Computed values

LiTaIrAl (F-43m, No. 216), temperature: 300, mass of: Ir, mass: 27.0 by Boltzmann equation in the hybrid HSE06, with Ir's mass set to 27 -> average lattice thermal conductivity at room temperature from the Boltzmann transport equation (HSE06, mass of one element changed) 35.25 W m-1 K-1, phonon thermal conductivity κph in the best heat-conducting direction at room temperature from HSE06 Boltzmann transport, with the mass of one atomic species altered 35.25 W m-1 K-1, smallest principal value of the HSE06 BTE lattice thermal conductivity tensor at room temperature with the mass of one element artificially altered 35.25 W m-1 K-1, lattice thermal conductivity anisotropy ratio κ_max/κ_min at room temperature (BTE, HSE06, one element's mass changed) 1.00, isotopically pure κ_lat at room temperature (orientational average, phonon BTE, HSE06, mass substitution on one element) 35.46 W m-1 K-1, phonon ⟨Γ/ω⟩ at room temperature (HSE06, BTE, modified mass for one element) 0.38 %
K12TaO6 (R-3) by DFT (r2SCAN) -> elastic shear modulus 2 GPa, Young modulus 6 GPa
CoZn2Al6 (I4/mmm, No. 139), spin-orbit: if heavy by DFT (r2SCAN) -> phonon-limited resistivity along the most conductive direction at room temperature 8.82 μΩ cm, electrical resistivity anisotropy ratio (max/min) 1.40, phonon-limited resistivity at 77 K from the Ziman formula (r2SCAN, including any spin-orbit correction) 1.05 μΩ cm, phonon-limited TCR at room temperature (r2SCAN, including any SOC correction) 0.393 % per K, Drude momentum relaxation time of electrons at room temperature in r2SCAN, with any spin-orbit coupling correction included 13.1 fs, unscreened plasma frequency (r2SCAN, spin-orbit corrected where applicable) 6.20 eV
Ni3TeO6 (R3) by r2SCANh -> calculated smallest valence-to-conduction band separation at the same k-point 3.15 eV, density ρ 6.45 g/cm³, E_hull (compound itself excluded from the hull) -38 meV/atom; vs experiment: band gap 2.6 eV (single crystal, optical transmittance)